According to GW (G0W0@PBE), C3Si [#156] (+3.6% shear strain between [0001] and [1-100]) has a calculated direct gap Eg,dir of 4.514 eV.
At the PBE level, ordered In0.5Ga0.25Al0.25As [#6] (-1.5% biaxial strain in the (100) plane) shows a largest Al–ligand distance in the first coordination shell of 2.512 Å and a lattice strain Δd/d0 of the (100) planes of 0.718 %.
According to rev-vdW-DF2, AuCl (gold(I) chloride) [#139] has a D(E) averaged from about 0.2 eV below to about 0.2 eV above EF of 0.326 states/eV per atom and an avg. Fermi velocity vF of 6.215 10⁵ m/s.
At the r²SCAN+SOC level, orthorhombic dimolybdenum carbide shows a cell volume per atom of 12.4 Å3/atom.
At the PBE level, AlGa5N5Sb [#8] shows a cell volume per atom of 14.5 Å3/atom.
According to MACE-MPA-0 (machine-learned potential), Ag3Cu3Sn2 [#6] has a lowest zone-centre optic mode frequency (negative when imaginary) of 45.52 cm⁻¹.
At the LDA level, Al2GaN3 [#156] (P3m1 order with 33% unlike pairs) shows a total energy with respect to the P3m1 configuration with 17% unlike-atom pairs of 1.023 meV per atom.
At the PBE level, C49 titanium disilicide (-1% uniaxial strain along [010]) shows a largest Ti–ligand distance in the first coordination shell of 2.816 Å and a mean lateral strain ε_lat of 0.167 %.
At the r²SCAN+rVV10 level, NiPS3 [C2/m] (+1.5% biaxial strain in the (001) plane) shows a net magnetization of 0.00 Bohr magnetons per atom.
According to rev-vdW-DF2, ordered In0.5Al1.5BN3 [#8] has a calculated direct gap Eg,dir of 1.004 eV.
According to PBE, MoNbO8Ti2 [#6] has a theoretical density of 5.088 g/cm3, an average nearest-neighbor distance of 1.983 Å, a lattice parameter a of 4.772 Å, a lattice parameter b of 2.953 Å, a c-axis length of 9.556 Å and a conventional-cell β of 90.17 °.
According to PBEsol, MgAgAs-type AuLuSn has a D(E) averaged from about 0.2 eV below to about 0.2 eV above EF of 0.075 states/eV per atom.
According to PET-OMat-S (machine-learned potential), LuO7Si2Y [#12] (-0.5% biaxial strain in the (100) plane) has an elastic strain energy of 0.431 meV per atom and a mean in-plane normal stress in the tension-positive convention of -1.057 GPa.
At the PBEsol level, AgPt [#187] (+1.5% uniaxial strain along [0001]) shows a lattice parameter a of 2.748 Å, a c-axis length of 4.825 Å, a theoretical density of 15.95 g/cm3, an average nearest-neighbor distance of 2.748 Å, a shortest center-to-vertex distance in the Pt coordination polyhedron of 2.748 Å and a largest Pt–ligand distance in the first coordination shell of 2.887 Å.
According to AM05, KRuO4 (potassium perruthenate) [#88] has a ΔHf of -1.14 eV per atom.
According to PBE, Ge7Ni4Ti4 [#139] has a lattice parameter a of 12.95 Å and a c-axis length of 5.111 Å.
According to optB88-vdW, Li2Pt [P63/mmc] has a cell volume per atom of 13.7 Å3/atom. In the lab, Li2Pt (P6/mmm) shows a volume of 13.46 Å³/atom (diffraction).
At the MACE-MPA-0 (machine-learned potential) level, AlBiO3 [#155] shows a lowest zone-centre optic mode frequency (negative when imaginary) of 53.47 cm⁻¹.
According to PBE, CaNbO2S [#123] (on the lattice of SrNbO2S) has a bulk modulus K of 112 GPa.
According to PBEsol, ordered NiP0.5As0.5 [#187] (+3% biaxial strain in the (0001) plane, other dimensions held) has an average nearest-neighbor distance of 2.398 Å, a shortest center-to-vertex distance in the Ni coordination polyhedron of 2.382 Å and a largest Ni–ligand distance in the first coordination shell of 2.531 Å.
According to PBEsol, Al2NbRu3 [#65] (+1.2% uniaxial strain along [001]) has a D(E) averaged from about 0.2 eV below to about 0.2 eV above EF of 0.374 states/eV per atom, an elastic strain energy of 1.856 meV per atom and a stress along the uniaxial loading direction (positive for tension) of 3.628 GPa.
According to MACE-MPA-0+D3(BJ) (machine-learned potential), KLaHf2O6 [I-42m] (+3% uniaxial strain along [001], other dimensions held) has an elastic strain energy of 11.51 meV per atom and a stress along the uniaxial loading direction (positive for tension) of 8.632 GPa.
According to PBE, InGa3As2Sb2 [Cmm2] (-1% biaxial strain in the (001) plane) has a largest In–ligand distance in the first coordination shell of 2.784 Å and a lattice strain Δd/d0 of the (001) planes of 0.896 %.
At the PBE level, a two-dimensional (2D) nanosheet of GaSe (gallium selenide) (-0.8% biaxial strain in its plane) shows an elastic strain energy of 1.115 meV per atom and an average in-plane stress (tensile positive) of -0.721 N/m.